compound  symmetry  system  theory  result  observed
BeGa2O4  R-3  -  r2SCAN  density 4.53 g/cm3; formation energy ΔEcp relative to the most competing phases 14 meV per atom; cohesive energy (E_coh) 5.30 eV atom⁻¹  -
Al4Si3O12  I-42d  -  r2SCAN  cell volume per atom 9 Å³ per atom  -
ZnSiN2  I-42d  temperature: 300  Boltzmann equation in r2SCAN  average κL at 300 K (BTE, r2SCAN) 54.14 W m⁻¹ K⁻¹; lattice thermal conductivity along the least conductive direction at 300 K (r2SCAN) 52.3 W m⁻¹ K⁻¹; κL anisotropy (max/min) at 300 K from the r²SCAN phonon BTE 1.10; average phonon linewidth-to-frequency ratio at 300 K from the Boltzmann transport equation with r2SCAN 0.71 %; fraction of the phonon thermal conductivity carried by interband tunneling at 300 K (r2SCAN BTE) 0.34 %  -
PdPtP4  P21/c  -  r2SCAN+rVV10  magnetic moment per atom 0.0 μB/atom  -
Ba3WO6  I41/a  temperature: 300  Boltzmann equation in r2SCAN+U  r2SCAN+U BTE lattice thermal conductivity κ_lat at 300 K, averaged over x, y and z 0.85 W m⁻¹ K⁻¹; lowest directional κL at 300 K (r2SCAN+U, phonon BTE) 0.77 W m⁻¹ K⁻¹; lattice thermal conductivity anisotropy κ_max/κ_min at 300 K (r2SCAN+U, BTE) 1.16; average frequency-normalised phonon broadening at 300 K at the r2SCAN+U level 5.8 %; off-diagonal share of the phonon thermal conductivity at 300 K (Hubbard-corrected r2SCAN) 60 %  -
KCoO2  R-3m  -  r2SCAN+U  cell volume per atom 11 Å³ per atom  KCoO2 (P4/nmm): volume 14.36 Å³/atom (diffraction)
Zn3In20SnO32 (111) surface  P-43m  -  r2SCAN+rVV10  surface energy per unit area 0.8 J/m^2  -
Sr2MgTeO6 (101) surface  C2/m  -  r2SCAN  surface energy per unit area 1.4 J/m^2  -
SrPb4Te5  R-3m  -  r2SCAN+rVV10  bulk elastic modulus 43 GPa  -
Al2Ge2S7  Pmn21  -  r2SCAN  computed band gap Eg 2.7 eV  -
Sc2TeSe2  Immm  temperature: 300  Boltzmann equation in the hybrid HSE06  average lattice thermal conductivity at 300 K from the Boltzmann transport equation (HSE06) 5.79 W m⁻¹ K⁻¹; κL along the lowest-κ direction at 300 K (HSE06, BTE) 3.94 W m⁻¹ K⁻¹; ratio of κL along the most conductive direction to that along the least conductive at 300 K (Boltzmann transport, HSE06) 1.73; average phonon linewidth-to-frequency ratio at 300 K from the Boltzmann transport equation with HSE06 2.69 %; off-diagonal share of the lattice thermal conductivity at 300 K in an HSE06 BTE calculation 2.52 %  -
SrFe2O4  Pnma  -  r2SCAN+U  min ω_opt(Γ) 84 1/cm  -
AgAuInSb  P3m1  -  LDA  bulk elastic modulus 92 GPa  -
Na4Li8Sn3Sb  P63mc  -  r2SCAN  elastic shear modulus 15 GPa; Young's modulus (Y) 38 GPa  -
KAg3Sn4Ge3Si3As12  P1  -  r2SCAN+rVV10  heat of formation -0.1 eV atom⁻¹  -
Ta2W3Sb2  I4/mmm  spin-orbit: if heavy  the Boltzmann equation for a metal (on r2SCAN's electron-phonon coupling, with PBEsol's spin-orbit correction)  r2SCAN electron-phonon resistivity at 300 K, SOC-corrected where applicable 52.29 micro-ohm cm; phonon-limited resistivity along the most conductive direction at 300 K 37.94 micro-ohm cm; resistivity anisotropy ρ_max/ρ_min 5.66; electron λ_mfp (300 K, r2SCAN, any SOC correction applied) 5.6 nm; Drude relaxation time at 300 K (r2SCAN, with any spin-orbit correction) 13.5 fs; r2SCAN resistivity of a square wire of width 8 nm at 300 K, including any spin-orbit correction 52.1 micro-ohm cm  -